Computed values

formula; space group; system; observed; method; remark; result
BaSr₂Ca₃; No. 123; -; -; DFT (PBEsol); -; atomic volume 46.9 Å^3/atom
C-type lutetium disilicate; -; -; volume 12.51 Å³/atom (293 K, diffraction); PBEsol+D3(BJ); -; atomic volume 12.4 Å^3/atom
strontium monoaluminate (SrAl₂O₄); No. 11; -; SrAl2O4 (P21): formation enthalpy -2325 kJ/mol (298 K, Barin's thermochemical tables); hybrid DFT (HSE06); -; formation energy per atom -3.10 eV/atom
Heusler TiCo₂Ge; -; +2% biaxial strain in the (110) plane, other dimensions held; -; DFT (PBEsol); without LO-TO splitting; ω_max(Γ) 245 cm-1
AgInCl₄; No. 82; -; -; DFT (LDA); -; atomic volume 25.8 Å^3/atom
AsNbO₄; No. 88; -; -; DFT (r2SCAN); -; "crystallographic density Dx 5.720 g/cm3; mean nearest-neighbour (NN) spacing 1.939 Å; cell length a 5.028 Å; c 10.65 Å; ⟨dNN⟩ (As site, 8-fold coordination) 2.262 Å"
alpha-magnesium dichloride; No. 166; +1.8% shear strain between [1-100] and [11-20]; -; PBEsol+D3; -; "ΔE vs. the undeformed cell 0.577 meV atom⁻¹; shear stress component 0.489 GPa"
NbMo₂Al; No. 40; on the lattice of WMo2Al; -; hybrid DFT (HSE06); -; theoretical band gap 0.00 eV